Calculated properties

HSEsol run on Ba3Ge7S17 [P1] finished: theoretical E_gap = 2.61 eV
DD-r²SCANH with spin-orbit coupling run on double perovskite barium indium niobate finished: theoretical E_gap = 5.94 eV
HSE run on Cl3IrTe6 [R-3c] finished: theoretical E_gap = 1.68 eV
GW (G0W0@r²SCAN) run on F9Fr5Pb2 [R32], start: r²SCAN finished: theoretical E_gap = 5.69 eV
HSE run on AlCl6Lu [C2/c] finished: theoretical E_gap = 5.73 eV
r²SCAN+U run on Fe2GeMnO6 [R3] finished: theoretical E_gap = 1.22 eV
DD-r²SCANH with spin-orbit coupling run on B1 strontium monotelluride finished: theoretical E_gap = 2.74 eV; vs experiment: smallest direct gap 3.6 eV (optical spectroscopy)
an optimally tuned hybrid with spin-orbit coupling run on bismuth trichloride (BiCl3) [P21/c] finished: theoretical E_gap = 4.25 eV
GGA-PBE run on As4ClKO6 [P6/mmm] finished: theoretical E_gap = 3.12 eV
r²SCAN+rVV10 run on Cl6PdPt2 [P-1] finished: theoretical E_gap = 0.80 eV
PBE0 run on elpasolite Cs2KInF6 [Fm-3m] finished: theoretical E_gap = 8.50 eV
HSE run on PbPdF6 [R-3] finished: theoretical E_gap = 3.45 eV
r²SCAN+rVV10 run on altaite (lead(II) telluride) finished: theoretical E_gap = 1.02 eV; vs experiment: band gap 0.31 eV (rock salt, 300 K)
HSE run on Td-tungsten telluride finished: theoretical E_gap = 0.00 eV; vs experiment: WTe2 (Pmn21): band gap 0.07 eV (nanostructure, 1 layer, micro-focus laser ARPES at 30-40 K)
r²SCAN run on Ba2EuMoO6 [Fm-3m] finished: theoretical E_gap = 0.00 eV
DD-r²SCANH with spin-orbit coupling run on BrLiOPb [Pnma] finished: theoretical E_gap = 4.26 eV